DFT results

Formula, Symmetry, Case, Theory, Remark, Result, observed
CuPt-ordered GaP0.5As0.5, -, "+2% biaxial strain in the (0001) plane, other dimensions held", GFN1-xTB (tight binding), -, E_strain 8.279 meV/atom; mean in-plane stress σ_∥ (positive = tensile) 2.750 GPa, -
orthorhombic ReAl6, Cmcm, -, DFT-PBE, -, volume per atom 16.4 Å³/atom, -
C49 TiSi2, Cmcm, +2% uniaxial strain along [010], DFT-PBE, -, lattice parameter along the a axis 3.533 Å; unit-cell edge length b 13.83 Å; length of lattice vector c 3.570 Å; volumetric mass density 3.963 g/cc; ⟨d_NN⟩ 2.501 Å; shortest Ti–neighbor distance in the first coordination shell 2.591 Å, "TiSi2 (Cmcm): a = 3.55, b = 13.49, c = 3.55 Å (film, X-ray diffraction, on the paper's own axes); unstrained TiSi2 (C49, Cmcm): density = 3.85 g/cm³ (X-ray)"
Ga2AlAs3, Imm2, +4.5% biaxial strain in the (001) plane, GFN1-xTB (tight binding), -, volume per atom 24.1 Å³/atom, -
tetragonal LiMnAs, P4/nmm, +0.5% biaxial strain in the (001) plane, DFT-PBEsol, -, magnetization M 0.00 μ_B/atom, -
trigonal TiPd3Al2, P-3m1, -, DFT-PBEsol, -, ΔH_f -0.81 eV atom⁻¹, -
Ag4AlVO6, F222, -, SevenNet-l3i5 (machine-learned potential), -, VRH shear modulus G 30.43 GPa; polycrystalline Young's modulus (Hill) 82.29 GPa, -
trigonal Co2Cu, P-3m1, -, DFT-PBEsol, -, lattice parameter along the a axis 2.465 Å; length of lattice vector c 6.108 Å; volumetric mass density 9.376 g/cc; ⟨d_NN⟩ 2.412 Å; shortest Co–neighbor distance in the first coordination shell 2.386 Å; distance from cobalt to the furthest atom in its first coordination sphere 2.534 Å, -
orthorhombic CoZnSiO4, Imma, -1% biaxial strain in the (100) plane, PET-OMat-S (machine-learned potential), -, volume per atom 10.0 Å³/atom, -
tetragonal ZrNi4P2, P42/mnm, -, DFT-PBE, -, lattice parameter along the a axis 6.928 Å; length of lattice vector c 3.576 Å, -
trigonal AlYO3, P3m1, -, DFT-PBEsol, -, hole eff. mass (directional harmonic avg.) 1.267 m₀; VRH shear modulus G 34.31 GPa; polycrystalline Young's modulus (Hill) 92.50 GPa; elastic stiffness c11 267.2 GPa; elastic stiffness c12 133.9 GPa, -
rhombohedral AlBNAs, R3m, "-2.25% biaxial strain in the (10-10) plane, other dimensions held", DFT-PBEsol, -, E_strain 16.53 meV/atom; mean in-plane stress σ_∥ (positive = tensile) -9.848 GPa, -
rhombohedral HfZr2Nb2N5, R3m, -, r2SCAN+SOC, -, average DOS within approximately ±0.2 eV of the Fermi level 0.340 states/eV per atom, -
monoclinic Ga5AlN6, Cm, at 7.5 GPa, DFT (LDA), -, calculated minimum direct band gap 2.333 eV, -
Sr2HfZrO6, Amm2, -, AM05, doubtful, hole eff. mass (directional harmonic avg.) 1.336 m₀, -
tetragonal Rb2FBr, P4/mbm, -0.5% uniaxial strain along [100], DFT-PBE, -, calculated minimum direct band gap 3.607 eV, -
monoclinic In3Se2S, Cm, -, PBEsol+D3(BJ), -, hole eff. mass (directional harmonic avg.) 0.123 m₀, -
Sn3SeTe2, P-3m1, on the lattice of Pb3SeTe2, DFT-PBEsol, -, compression modulus 35 GPa, -
MgMoO4, I41/amd, -, hybrid DFT (HSE06), -, calculated minimum direct band gap 5.111 eV, "MgMoO4 (C2/m): band gap = 4.97 eV (single crystal, optical absorption edge)"
c-BN, -, +2% biaxial strain in the (001) plane, DFT-PBE, without LO-TO splitting, top zone-centre optical mode 999 cm⁻¹, "unstrained BN (zinc blende (cubic), F-43m): highest zone-centre phonon = 1056 cm⁻¹ (Raman scattering)"
monoclinic Na2LaLuS4, C2/m, -, MACE-MPA-0 (machine-learned potential), -, "VRH shear modulus G 23.28 GPa; polycrystalline Young's modulus (Hill) 58.01 GPa; ν_VRH 0.246; longitudinal acoustic velocity (polycrystalline average) 4.047 km/s; speed of sound (shear waves, polycrystal) 2.348 km/s; Debye temperature from elastic constants 269.0 K", -
orthorhombic ordered W0.25Mo0.75S2, Imm2, +0.8% biaxial strain in the (010) plane, vdW-DF-cx, -, calculated band gap 0.75 eV, -
tetragonal ZrSiS, P4/nmm, "+1% biaxial strain in the (001) plane, other dimensions held", MACE-MPA-0 (machine-learned potential), -, E_strain 4.111 meV/atom; mean in-plane stress σ_∥ (positive = tensile) 3.817 GPa, -
Ta2Nb3CN4, Cm, -, r2SCAN+rVV10, -, average DOS within approximately ±0.2 eV of the Fermi level 0.306 states/eV per atom, -